| Compound | Space group | System | Functional | Remark | Result | lab value |
|---|---|---|---|---|---|---|
| ordered TiSe0.5Te1.5 | #164 | - | PBE+D3(BJ) | - | E_f -0.69 eV/atom | - |
| Ga3B3N5As | P3m1 | - | rev-vdW-DF2 | - | density of electronic states g(E) within roughly 0.4 eV on either side of the Fermi level 0.128 states/eV per atom | - |
| Mn3SnN | #166 | at 4 GPa | PBE | - | density of electronic states g(E) within roughly 0.4 eV on either side of the Fermi level 0.749 states/eV per atom; largest local spin magnetic moment μ_spin 2.397 μ_B | Mn3SnN (Pm-3m) at ambient pressure: ordered moment = 2.5 μB (powder, for Mn, 250 K, neutron diffraction) |
| Pb4GeSeTe4 | #160 | biaxially strained by +1.6% in the (0001) plane | GFN1-xTB (tight binding) | - | average volume per atom 28.9 Å3/atom | - |
| MoIr | #166 | - | PBE | - | density of electronic states g(E) within roughly 0.2 eV on either side of the Fermi level 0.824 states/eV per atom; mean Fermi velocity ⟨vF⟩ 6.228 10⁵ m/s; total-energy difference E − E_P-3m1 -223.3 meV per atom | - |
| ordered Ta0.5Nb0.5C | #174 | biaxially strained by -1.5% in the (0001) plane | LDA | - | average volume per atom 11.6 Å3/atom | - |
| wurtzite magnesium telluride | - | biaxially strained by +1.6% in the (11-20) plane | r²SCAN+rVV10 | - | calculated energy band gap 2.94 eV | unstrained MgTe (β, wurtzite, P63mc): band gap = 3.49 eV (direct) |
| YScTaNbO8 | #3 | -2.4% strain applied along the [001] axis | LAK | - | electron effective mass 2.16 mₑ | - |
| MgZnHgTe3 | #21 | - | r²SCAN+D3(BJ)-ATM | doubtful: it includes the strain energy of another functional's geometry | E_f -0.57 eV/atom | - |
| NbSbBr | #160 | - | optB88-vdW | without LO-TO splitting | ω_max(Γ) 237 cm⁻¹ | - |
| Ag5CuSn2 | Pm | +0.8% biaxial strain in the (001) plane | PET-MAD-S 1.6 (machine-learned potential) | - | average volume per atom 18.2 Å3/atom | - |
| Fe3In | #221 | using the Pt3In cell parameters | PBE | - | mean distance to the closest neighbouring atom 2.863 Å; mean distance between the iron site and the 12 closest atoms 2.863 Å | - |